Simulation summary

r2SCAN predicts that Ta2SnO6 (P4) has a volume of 14.1 Å³/atom. As measured, Ta2SnO6 (Cc) has a volume of 12.85 Å³/atom (diffraction).

r²SCANh predicts that ordered Ge0.875Si0.125 (P63mc) has a volume of 22.2 Å³/atom.

r²SCANh predicts that Lu2W3O12 (Pba2) has a volume of 16.1 Å³/atom.

r²SCAN+rVV10 predicts that TcI3 (technetium triiodide) (Pmmn) has a volume of 34.1 Å³/atom.

r2SCAN predicts that TiV2C3 (I4/mmm) has a volume of 9.3 Å³/atom.

r²SCAN+U predicts that VCrRbO3F3 (P21/m) has a volume of 13.9 Å³/atom.

r²SCANh predicts that SrNbO2N (strontium niobium oxynitride) (Ima2) has a volume of 13.1 Å³/atom.

rev-vdW-DF2 predicts that Sn2Y (Cmcm) has a volume of 26.0 Å³/atom.

r2SCAN gives Zn3Tl2Te4 (C2/c) a volume of 29.4 Å³/atom.

r2SCAN gives Si17C18 (R3) a volume of 10.2 Å³/atom.

r2SCAN predicts that NaW2SbO8 (P1) has a volume of 13.7 Å³/atom.

r2SCAN predicts that PdLiH2 (R-3m) has a volume of 8.4 Å³/atom.

r²SCAN+rVV10 gives MgB7 (magnesium heptaboride) (Imma) a volume of 7.8 Å³/atom. In experiments on it, the volume is 7.95 Å³/atom (293 K, diffraction).

PBEsol predicts that BeCu (R-3m) has a volume of 9.5 Å³/atom. When BeCu (Pm-3m) is measured, the volume is 9.82 Å³/atom (diffraction).

r2SCAN gives Co4Cr2O9 (P321) a volume of 8.8 Å³/atom.

r2SCAN predicts that HgGa2SiAs4 (I-42m) has a volume of 23.4 Å³/atom.